Calculated properties

Q: What does GGA-PBEsol give for the (001) surface of Zn2Al3 [C2/m] (d_slab = 17.9 Å)?
A: The average nearest-neighbor distance is 2.760 Å, the distance between the top and bottom atomic planes of the slab is 16.74 Å and the minimum interatomic distance is 2.737 Å.

Q: What does GGA-PBEsol give for the (11-20) surface of YSi2 [P6/mmm] (10.2 Å film)?
A: The γ_surf is 0.7 J/m^2.

Task: estimate the r²SCAN result for the (010) surface of BeZn2S2Te [Imm2] (d_slab = 5.9 Å).
Answer: ionization energy 5.1 eV

Q: What does GGA-PBE give for TiMo2IrO8 [P2/m]?
A: The mean interatomic distance between molybdenum and its 6 nearest neighbouring atoms is 2.010 Å.

Q: What does GGA-PBE give for the neutral Ba vacancy (V_Ba) in barium calcium tungstate (Ba2CaWO6) [I4/m] (30-atom simulation cell)?
A: The calculated largest energy gap near the Fermi level is 2.889 eV and the calculated electronic gap between occupied and empty levels is 0.000 eV.
Experiment gives undoped Ba2CaWO6 (I4/m) a band gap of 3.6 eV (powder, diffuse reflectance).

Q: What does HSE06@PBE give for an ultrathin sheet of aluminum monoselenide (AlSe) [C2/m] (2L)?
A: The calculated bandgap energy is 2.2 eV.

Task: estimate the vdW-DF-cx result for the (110) surface of ordered Hf0.5Zr0.5O2 [I4_1/a] (d_slab = 5.4 Å) (remark: doubtful: it includes the strain energy of another functional's geometry).
Answer: γ_surf 2.0 J/m^2

Task: estimate the LDA result for ThS3 [P21/m].
Answer: mean atomic volume 24 Å³/atom